Formula; Space group; System; Functional; Remark; Result; observed
triclinic GePb₂Si₂C₄Sn; P1, No. 1; uniaxial strain ε = +1% along [001]; HSE06; -; "longest distance from Sn to its first shell of neighbours 2.263 Å; mean transverse strain -0.201 %"; -
trigonal Al₃PAsSb; P3m1, No. 156; -; WC; -; hole mass (harmonic mean over directions) 0.244 m_e; -
monoclinic Pb₃SnSe₄; C2/m, No. 12; -; LDA; -; volume 26.7 Å³ per atom; -
hexagonal ScRu₆P₄; P6̄m2, No. 187; -; HSE06; -; calculated band gap 0.00 eV; -
tetragonal ZrAuCu; I4mm, No. 107; -; HSE06; -; "density of states within about 0.2 eV of the Fermi level 0.230 states/eV per atom; mean Fermi velocity 2.238 10⁵ m/s"; -
NaLuS2; R-3m; -3% biaxial strain in the (0001) plane; rev-vdW-DF2; -; volume 20.6 Å³ per atom; unstrained NaLuS2 (R-3m): volume 21.69 Å³/atom (300 K, diffraction)
In4PN2Sb; P-4m2; -; PBEsol; -; "elastic constant C33 96.12 GPa; elastic constant C44 19.26 GPa; Poisson's ratio (Hill average) 0.410; Vickers hardness (empirical estimate) 2.275 GPa; longitudinal speed of sound in a polycrystal 4.019 km/s; transverse speed of sound in a polycrystal 1.572 km/s"; -
trigonal TiSiC₂; P3m1, No. 156; -; PET-OMAD-S (machine-learned potential); without LO-TO splitting; highest zone-center phonon frequency 727 cm⁻¹; -
trigonal KScCdF₆; P312, No. 149; -; HSE06; -; "density 3.215 g/cm³; mean distance to the nearest neighbour 2.129 Å; lattice constant a 5.792 Å; mean distance from the K site to its 6 nearest neighbours 2.732 Å"; -
beta-FeB; Pnma, No. 62; -; r2SCAN+rVV10; -; volume 8.1 Å³ per atom; volume 8.23 Å³/atom (300 K, diffraction)
monoclinic FeAlO₄; P2₁/c, No. 14; -; r2SCAN; not the ground state; bulk modulus 229 GPa; -
wurtzite-derived Zn₃MoN₄; -; -2% (001) biaxial strain; PET-OMat-S (machine-learned potential); -; volume 12.2 Å³ per atom; unstrained Zn3MoN4 (Pmn21): volume 12.33 Å³/atom (295 K, diffraction)
trigonal HfSeTe; P3̄m1, No. 164; -; BEEF-vdW; -; volume 29.8 Å³ per atom; -
cubic TaNi₂Ga; Fm3̄m, No. 225; in the unit cell of HfNi₂Ga; LDA; -; lowest optical phonon at the zone centre (negative if imaginary) 120.0 cm⁻¹; -
orthorhombic RbAuH₂I₄; I222, No. 23; -; HSE06; -; calculated band gap 3.25 eV; -
trigonal InAlBAs₃; P3m1, No. 156; -; PBEsol; -; volume 21.3 Å³ per atom; -